DFT results

Crystal & Space group & System & Functional & Remark & Result & experiment \\
\hline
SiO2 & Fd-3m & +0.5% biaxial strain in the (111) plane & non-SCC DFTB (tight binding) & - & volume 16.3 Å³/atom & unstrained SiO2 (Fd-3m): volume = 15.04 Å³/atom (diffraction) \\
Si$_7$Sn & P-43m, cubic & +1% biaxial strain in the (001) plane, other dimensions held & LDA & - & elastic strain energy 2.634 meV/atom; mean in-plane stress σ$_∥$ (positive = tensile) 1.918 GPa & - \\
As$_2$CaV$_2$ & P-3m1, trigonal & +0.75% biaxial strain in the (0001) plane & SevenNet-0 (machine-learned potential) & - & elastic strain energy 0.747 meV/atom; mean in-plane stress σ$_∥$ (positive = tensile) 0.808 GPa & - \\
Cu$_2$La & P6/mmm, hexagonal & - & MACE-MPA-0 (machine-learned potential) & - & volume 21.1 Å³/atom & volume = 20.76 Å³/atom (diffraction) \\
θ-Al2Cu & I4/mcm & at 3 GPa & LDA & - & volume 13.8 Å³/atom & Al2Cu (I4/mcm) at ambient pressure: volume = 14.96 Å³/atom (diffraction) \\
AlIn$_4$P$_5$ & R3m, rhombohedral & -2% biaxial strain in the (0001) plane & LDA & - & elastic strain energy 9.428 meV/atom; mean in-plane stress σ$_∥$ (positive = tensile) -3.243 GPa & - \\
SrSnTi2O6 & P4/mmm & - & PBEsol & doubtful & electron effective mass m* 0.59 m0 & - \\
rhombohedral Al4C3 & R-3m & +3% biaxial strain in the (0001) plane, other dimensions held & PBEsol & doubtful & electron effective mass m* 0.32 m0 & - \\
HfO$_4$Si & F-43m, cubic & at 1.5 GPa & HSE06@PBE & - & calculated electronic band gap 6.43 eV & HfO4Si (amorphous) at ambient pressure: band gap = 6.0 eV \\
GeSnTe$_2$ & C2/m, monoclinic & C2/m order & MACE-MPA-0 (machine-learned potential) & - & relative energy vs. C2 ordering 5.140 meV/atom & - \\
Si5GeN8 & Pm & - & HSE06@PBE & - & calculated lowest direct bandgap 5.622 eV & - \\
SZn & P3m1, trigonal & - & PBE & doubtful: it includes the strain energy of another functional's geometry & formation energy from the elements -0.81 eV/atom & SZn (zinc blende, F-43m): formation enthalpy = -49.2 kcal/mol (298 K) \\
Al$_2$GeO$_6$Zn & P-6m2, hexagonal & at 3 GPa & r2SCAN+D3(BJ) & - & volume 10.0 Å³/atom & - \\
ErMn4Al8 & I4/mmm & - & PBE & - & volume 15.0 Å³/atom & - \\
Mo$_6$W & Fmmm, orthorhombic & +1.5% biaxial strain in the (001) plane & EAM (force field) & - & volume 16.0 Å³/atom & - \\
Co$_4$NbTi & Pmma, orthorhombic & - & PBEsol & - & near-Fermi-level density of states (DOS, window half-width ≈ 0.4 eV) 1.442 states/eV per atom; spin polarisation in the vicinity of the Fermi level -3.48 %; maximum local spin moment 0.133 μB & - \\
Si$_4$TaTi & Amm2, orthorhombic & +1.5% biaxial strain in the (001) plane & PBEsol & - & volume 14.5 Å³/atom & - \\
OSSn & P2$_1$3, cubic & - & PBE & doubtful & average nearest-neighbor distance 2.313 Å & - \\
monoclinic AlTaCl8 & P2 & - & LDA & - & hole conductivity effective mass (directional harmonic mean) 2.748 m0 & - \\
WMoN2 & P-6m2 & +2.4% biaxial strain in the (0001) plane, other dimensions held & PBEsol & - & average nearest-neighbor distance 2.185 Å; shortest bond length from N to its first coordination sphere 2.175 Å; maximum first-shell bond length around nitrogen 2.218 Å & - \\
MoSb & Pm-3m, cubic & - & PBE & - & volume 18.3 Å³/atom & - \\
CdF2 & P42/mnm & on the lattice of HgF2 & PBE0 & - & calculated lowest direct bandgap 5.476 eV & unstrained CdF2 (Fm-3m): smallest direct gap = 8.4 eV \\
GeN$_2$Sn & Ima2, orthorhombic & +1.5% biaxial strain in the (010) plane & PBEsol & - & electron effective mass m* 0.27 m0 & - \\
cinnabar-phase CdTe & - & -1.5% biaxial strain in the (0001) plane & Stillinger-Weber (force field) & - & elastic strain energy 1.746 meV/atom; mean in-plane stress σ$_∥$ (positive = tensile) -0.574 GPa & - \\
CdO$_2$Sn & P4mm, tetragonal & - & PBEsol+D3(BJ) & - & calculated electronic band gap 0.46 eV & - \\
Ga6Al2TeSe7 & P3m1 & at 2 GPa & PBE+D3(BJ) & - & hole conductivity effective mass (directional harmonic mean) 0.276 m0 & - \\
FNaO$_3$ & P2$_1$3, cubic & - & PBEsol & - & incompressibility 28 GPa & - \\
Bi$_2$Ga$_2$InSb & P3m1, trigonal & - & r2SCAN & - & lattice constant a 4.544 Å; unit-cell edge length c 11.12 Å; ρ$_{calc}$ 6.633 g/cm3; average nearest-neighbor distance 2.733 Å; shortest bond length from Bi to its first coordination sphere 2.749 Å; maximum first-shell bond length around bismuth 2.919 Å & - \\
Y2ScInN4 & P2/m & -0.8% biaxial strain in the (001) plane & r2SCAN & - & calculated electronic band gap 1.17 eV & - \\
Ruddlesden-Popper Ba2PbO4 & I4/mmm & - & PBE & - & volume 18.5 Å³/atom & volume = 17.44 Å³/atom (diffraction) \\
SeTeZn$_2$ & P3m1, trigonal & - & PBE & - & volume 26.6 Å³/atom & - \\
Nb$_2$O$_5$ & P2$_1$/m, monoclinic & - & GLLB-SC & - & calculated electronic band gap 4.84 eV & Nb2O5 (phase not stated): band gap = 3.4 eV (n-type) \\